Calculated properties

1. rutile VO2 (space group P4_2/mnm), 5 GPa: LDA (remark: doubtful) volume per atom 9.2 Å3/atom [lab value: VO2 (P42/mnm) at ambient pressure: volume 9.77 Å³/atom (diffraction)]
2. MgZr3O (space group Pm-3m): WC volume per atom 18.0 Å3/atom
3. SrMgO2 (space group P3_121): PBEsol volume per atom 15.2 Å3/atom
4. WAl2Cu (space group P4/mmm): r2SCAN volume per atom 14.1 Å3/atom
5. SiTe2 (space group I-42d): r2SCAN volume per atom 34.6 Å3/atom
6. Ti4C3 (space group I4/mmm): r2SCAN+D3(BJ) volume per atom 11.3 Å3/atom
7. IrCoAl2 (space group Fm-3m): HSE06 volume per atom 12.4 Å3/atom
8. YRhPt (space group Imma): MACE-MPA-0 (machine-learned potential) volume per atom 18.6 Å3/atom
9. TaAlRu3 (space group Cmcm): MS-PBEl volume per atom 14.4 Å3/atom
10. YSc3Ga2N6 (space group P2/m): HSE06 volume per atom 11.3 Å3/atom
11. Mg2Rh3In (space group Cmmm), -1.5% uniaxial strain along [100]: r2SCAN volume per atom 15.2 Å3/atom
12. TaNbCo6Al4 (space group I4/mmm): PET-OMat-S (machine-learned potential) volume per atom 12.5 Å3/atom
13. Mg3GeC2N6 (space group C2/m): PBEsol volume per atom 11.6 Å3/atom
14. Ge3Si (space group P-4m2), at 8 GPa: GFN1-xTB (tight binding) volume per atom 21.7 Å3/atom
15. Sc2InY2N5 (space group I4mm): MS1 volume per atom 13.2 Å3/atom
16. Ga2AlN2P (space group Cm): r2SCAN volume per atom 13.6 Å3/atom
17. CaLa7Zn2 (space group Amm2): r2SCAN volume per atom 33.6 Å3/atom
18. NbS2 (space group R-3m): optB86b-vdW volume per atom 19.6 Å3/atom
19. GaAl3N3P (space group Amm2), 10 GPa: ωB97X volume per atom 12.1 Å3/atom
20. Cu2GeSiAs4 (space group I-42m): PET-MAD-S 1.6 (machine-learned potential) volume per atom 20.7 Å3/atom
21. D022 TaNi3: LAK volume per atom 12.6 Å3/atom [lab value: volume 12.26 Å³/atom (diffraction)]
22. Ga3YN4 (space group R3m): AM05 volume per atom 12.8 Å3/atom
23. rutile-type ZrO2 (space group P42/mnm): PBEsol volume per atom 12.7 Å3/atom [lab value: ZrO2 (P21/c): volume 11.72 Å³/atom (diffraction)]
24. W4MoC4 (space group I4/m): PET-MAD-S 1.6 (machine-learned potential) volume per atom 10.9 Å3/atom